Ru2TiSi (space group Fm-3m) was studied in PET-MAD (a learned potential that was trained on r2SCAN), at its own relaxed structure and not DFT's, where its volume equals 13.2 Å³ per atom. In experiments on Co2Nb (Fd-3m), the volume is 12.95 Å³/atom (diffraction). Within MS2, C15 Co2Nb is found to have a volume of 12.9 Å³ per atom. Experimentally, Fe2P (P-62m) has a volume of 11.46 Å³/atom (diffraction). hexagonal Fe2P was studied in optB88-vdW, where its volume equals 11.2 Å³ per atom. Within LAK, scheelite-type BaWO4 (space group I41/a) is found to have a volume of 17.1 Å³ per atom. When GaVCo2 (Fm-3m) is measured, the volume is 12.08 Å³/atom (diffraction). Heusler GaVCo2 was studied in rVV10, where its volume equals 12.1 Å³ per atom. Measurements on NiSe2 (Pa-3) find a volume of 17.65 Å³/atom (diffraction). pyrite-type NiSe2 (space group Pa-3) was studied in PBE, where its volume equals 17.5 Å³ per atom. In the lab, Ca3Fe2Si3O12 (Ia-3d) shows a volume of 10.95 Å³/atom (200 K, diffraction). Ca3Fe2Si3O12 (space group Ia-3d) was studied in BEEF-vdW, where its volume equals 11.4 Å³ per atom. In the lab, In2HgTe4 (I-4) shows a volume of 33.81 Å³/atom (diffraction). In2HgTe4 (space group I-42m) was studied in r2SCANh, where its volume equals 35.8 Å³ per atom.